Simulation summary

## Ga3BNP3 (Cm)
PBEsol results
cell volume per atom: 15.7 Å³ per atom

## CdPbSSe (P-6m2), on the lattice of MgPbSSe
rVV10 results
lowest zone-center optical phonon frequency (negative if imaginary): 35.69 cm^-1

## BeMgCd2Te2Se2 (Cmm2)
r2SCAN+D3(BJ) results
electron band mass: 0.17 m_e

## WZrS2Se2 (P3m1), ε_biax = +0.8% in the (0001) plane
r2SCAN+rVV10 results
cell volume per atom: 21.8 Å³ per atom

## NbNi5 (F-43m), under 6 GPa
PBEsol results
remark: without LO-TO splitting
ω_max(Γ): 481 cm^-1

## V5Ge (Cmmm)
r2SCAN results
unit-cell parameter a: 4.135 angstrom
length of lattice vector b: 12.31 angstrom
unit cell dimension c: 3.141 angstrom
density: 6.801 g cm⁻³
⟨d_NN⟩: 2.556 angstrom
average nearest-neighbor distance around V (CN = 8): 2.586 angstrom

## Sb2S2Se (R-3m), -2.25% (0001) biaxial strain, out-of-plane dimension fixed
PBE0-1/3 results
computed band-gap energy: 1.78 eV
expt.: Sb2S2Se (alloy, Pnma): band gap = 1.42 eV (film, optical transmission)

## Ca3VO4 (P2/c)
TM results
remark: doubtful: it includes the strain energy of another functional's geometry
formation enthalpy: -2.73 eV atom⁻¹